1. Ti4C3N in R-3m, no. 166, (01-18) face: r2SCAN (remark: on (01−18), with the saddle 0.21 eV below the gas) dissociative adsorption barrier of gas-phase H2O (r2SCAN) 0.00 eV
2. LiCuIn2Se4 in I-4, (101) surface: r2SCAN+rVV10 (remark: about 0.3 eV less on a face of like energy) electron affinity χ from a semilocal functional 4.48 eV, semilocal IP 5.44 eV
3. ZnSbO2Cl in P2_1/m, no. 11: r2SCAN+rVV10 D_calc 5.24 g cm⁻³, E_compound − E_competing phases 14 meV per atom, atomisation energy per atom 3.79 eV/atom
4. Ta2V2C3 in C2/m, no. 12: revTPSS D_calc 10.63 g cm⁻³, electronic DOS g(EF) 0.56 per eV per atom
5. BaYCuTe3 in Cmcm, no. 63: r2SCAN electronic part of the relative permittivity at the r²SCAN level 8.12
6. chalcopyrite ZnSiP2 in I-42d, no. 122: the study of doping limits (r2SCAN, against HSE06's band edges) n-type doping limit below the CBM -0.054 eV, VBM-referenced Fermi energy at the hole-doping limit -0.06 eV
7. NaAu4In2 in I4/mmm, no. 139: r2SCAN K0 83 GPa
8. Ag2HgSnTeS3 in Cm, no. 8: HSE06 theoretical smallest valence-to-conduction band separation at the same k-point 0.66 eV
9. Be16Ge8Si8SbP31 in P1: r2SCANh theoretical bandgap 1.47 eV
10. alpha-NaVO3: HSE06 theoretical bandgap 5.02 eV; vs experiment: band gap = 3.1 eV (powder, 295 K, diffuse reflectance)
11. NaMg3Al8 in P3m1, no. 156: r2SCAN atomic volume 18.9 Å³ per atom
12. γ-In2Se3: HSE06 theoretical smallest valence-to-conduction band separation at the same k-point 1.98 eV, theoretical energy gap including spin-orbit interaction 1.89 eV; vs experiment: band gap = 2.0 eV (γ, approximate)
13. ilmenite-type CdGeO3: r2SCAN total magnetic moment per atom 0.00 μ_B/atom
14. Pr3NbO4Br6 in P6_3/m, no. 176: HSE06 (remark: 4f levels left out) theoretical smallest valence-to-conduction band separation at the same k-point 3.54 eV
15. BiScO4 in P2/c, no. 13: r2SCANh atomic volume 12.5 Å³ per atom
16. W17MoSe36 in P-6m2, no. 187: HSE06+D3 total magnetic moment per atom 0.00 μ_B/atom
17. beta-Ta in P4_2/mnm, no. 136: r2SCAN K0 205 GPa; vs experiment: Ta (Im-3m): bulk modulus = 196.3 GPa
18. Ba3W2O9 in R-3c, no. 167: r2SCAN+rVV10 D_calc 7.51 g cm⁻³, E_compound − E_competing phases -12 meV per atom, atomisation energy per atom 6.49 eV/atom
19. Mg3TeO6 in R-3, no. 148, (11-20) face: r2SCAN γ_surf 1.32 J m⁻²
20. Na2S2O7 in P-1, no. 2: r2SCAN shear modulus μ 18 GPa, Young's modulus 45 GPa
21. BaAl3Si in I4mm, no. 107, (1 0 3) face: PBEsol γ_surf 0.75 J m⁻²
22. Bi2Ge2Se5 in P-3m1, no. 164: r2SCAN+rVV10 shear modulus μ 26 GPa, Young's modulus 65 GPa
23. BiPd2O4 in P-1, no. 2: r2SCAN atomic volume 12.9 Å³ per atom
24. CaCu4P2 in P4_2/mnm, no. 136: r2SCAN D_calc 5.97 g cm⁻³, E_compound − E_competing phases -25 meV per atom, atomisation energy per atom 4.01 eV/atom, electronic DOS g(EF) 0.16 per eV per atom
25. AgGe2As3 in Cc: r2SCAN+rVV10 K0 67 GPa
26. ZrRu3C in Pm-3m, no. 221, (1 0 0) face: r2SCAN (remark: on the Ru2C side of (100), with the saddle 0.08 eV below the gas) dissociative adsorption barrier of gas-phase H2 (r2SCAN) 0 eV
27. InGa3(NO2)4(NO3)16 in I-4, no. 82: HSE06+D3 theoretical bandgap 3.82 eV
28. La2SiO4(CN2) in P2_1/c, no. 14: r2SCAN shear modulus μ 44 GPa, Young's modulus 114 GPa
29. MgCd7Te8 in F-43m: r2SCAN+rVV10 total magnetic moment per atom 0.00 μ_B/atom
30. K2AgVSe4 in Fddd, no. 70, (0 1 2) face: r2SCAN+rVV10 γ_surf 0.29 J m⁻²
31. Y6FeSb2 in P-62m, no. 189: r2SCAN+rVV10 surface energy γ of the lowest-energy face in its most stable termination 1.05 J m⁻², work function Φ for the most stable facet and termination 3.13 eV
32. LuWO4 in P2/c, no. 13: r2SCANh theoretical smallest valence-to-conduction band separation at the same k-point 1.43 eV, D_calc 10.01 g cm⁻³, E_compound − E_competing phases 55 meV per atom